Computed values

hybrid DFT (HSE06) predicts that the (110) surface of InGaNAs [Pmc21] (9.9 Å film) has a theoretical bandgap of 1.2 eV.
DFT-PBEsol gives CeCoGe [No. 129] a lattice constant a of 4.096 Å, a unit-cell parameter c of 6.563 Å, a mass density of 8.194 g cm⁻³, a mean distance to the closest neighbouring atom of 2.574 Å and a minimum distance between any two atoms of 2.415 Å. In experiments on it, a = 4.17, c = 6.865 Å (diffraction).
hybrid DFT (HSE06) predicts that a neutral arsenic monovacancy (site 1 of 2) in As₂Cd [No. 92] (simulation box of 24 atoms) has a theoretical widest gap in the density of states around E_F of 0.607 eV and a theoretical E_LUMO − E_HOMO of 0.000 eV. As measured, undoped As2Cd (I4122) has a band gap of 1.0 eV (298 K).
DFT (r2SCAN) predicts that the (110) surface of BaPdZn2 [Cmcm] (11.8 Å film) has a mean distance to the closest neighbouring atom of 2.696 Å, a slab thickness between the outermost nuclei of 10.08 Å and a minimum distance between any two atoms of 2.519 Å.